Mg2PdO4 in Cmmm, Ir substituting for Pd, 1 in 4 by r2SCANh (remark: doubtful: the run may have ended in a false, metastable or unconverged electronic or spin state) → calculated widest gap near the Fermi level 0.908 eV, calculated gap between filled and empty levels 0.000 eV, largest spin moment on one atom 0.672 μB
cubic CaSiO3 perovskite in Pm-3m, cubic, point defect Pd_Ca, 25% Pd by GW (G₀W₀@r2SCAN) (remark: doubtful: the cells may differ in a second way, such as a distortion that only some of them made, so their differences needn't come from the stated change) → calculated widest gap near the Fermi level 3.120 eV, calculated gap between filled and empty levels 3.120 eV
RhNiCu2 in C2/m, (010) surface, 3.8 Å film by PBEsol → mean distance to the nearest neighbour 2.421 Å, distance between the film's outermost nuclei 2.439 Å, shortest distance between two atoms 2.278 Å
Ca-Pd-Au compound Ca2PdAu, (110)-oriented film, about 10 Å thick, with Mg for the outermost Ca by PBEsol → mean distance to the nearest neighbour 2.751 Å, height between the outermost atoms 7.129 Å, distance from a replaced site to the nearest atom of the rest of the film 2.653 Å
Cr-Rh compound CrRh3 in Pm-3m, cubic by LDA → net magnetic moment 0.3 μB/atom
YScCu in I4mm, (110) surface, 11.7 Å film by PBEsol → calculated band gap 0.0 eV
Na2Sc2TiSn3O12 in R3, rhombohedral by r2SCAN → mean electron effective mass 0.73 m_e
Sr-Mg-Al compound Sr4Mg3Al in P4/mmm, tetragonal, (110) surface plane, 14.3 Å film by HSE06 → density of states within about 0.2 eV of the Fermi level 0.699 states/eV per atom
strontium rhodium phosphide (SrRh2P2) in P3221, trigonal, point defect Vac_Sr×, 30-atom cell, from the pure elements by PET-MAD-S 1.6+D3(BJ) (machine-learned potential) → formation energy 3.8 eV
platinum copper sulfide (Pt2CuS4) in P2/m, monoclinic, point defect Cd_Cu, 1 in 4 by r2SCAN → substitution energy 0.1 eV
calcium zinc aluminum germanide (Ca2Zn4AlGe3) in P-4m2, tetragonal, point defect Cd_Zn (site 3 of 3), 1 in 16 by r2SCAN+SOC (remark: doubtful: it includes the strain energy of another functional's geometry) → substitution energy 0.6 eV
Zr4NbCN4 in R-3m, neutral Nb-on-Zr antisite (next to 3 C and 3 N), 30-atom cell by r2SCAN+SOC → density of states within about 0.4 eV of the Fermi level 0.322 states/eV per atom
ScNi2Zn in P4/mmm, (110) surface, 8.8 Å film by PBEsol → surface energy 1.3 J/m2
tantalum tungsten molybdenum phosphide (Ta3W2Mo2P7) in P3m1, trigonal, point defect Vac_P× (site 1 of 7), 42-atom cell by r2SCAN → mean outward shift of the defect site's first shell of neighbours 0.029 Å, largest shift of a host atom 0.135 Å
mercury selenide (HgSe) in Pmmn, orthorhombic by PBEsol → volume 31 Å³/atom; vs lab value: HgSe (F-43m): volume 28.07 Å³/atom (diffraction)
Ca2AgCu4As3 in C222, Te substituting for As (4-fold site), 1 in 9 by PBEsol → substitution energy 0.0 eV
BeCu2SnSe4 in I-4, Bi substituting for Sn, 1 in 4 by HSE06 (remark: doubtful: it includes the strain energy of another functional's geometry) → substitution energy 1.4 eV
CaRhBi in Pnma by HSE06 → density of states within about 0.4 eV of the Fermi level 0.453 states/eV per atom
AuSbTe in C2/c, monoclinic, (110) surface plane, 12.6 Å film by PBEsol → electron affinity 4.5 eV
Zr3S2Se4 in C2/m, monoclinic, two-dimensional crystal, 3 layers by rVV10 → electron affinity 5.4 eV
Fe3As in P63/mmc by PBEsol → net magnetic moment 1.5 μB/atom
Mg-Pd-Cu compound Mg3PdCu in Cmcm, orthorhombic by r2SCAN → lattice constant a 4.476 Å, lattice constant b 16.81 Å, lattice constant c 4.474 Å
sodium rhodium fluoride (Na2RhF6) in P-31m, trigonal by r2SCAN → calculated widest gap near the Fermi level 1.889 eV, calculated gap between filled and empty levels 0.301 eV
In2SiS3 in P-1, triclinic, two-dimensional crystal, 3 layers by LDA (remark: doubtful: the k-points may have missed a band edge, or a crossing of bands) → electron affinity 3.3 eV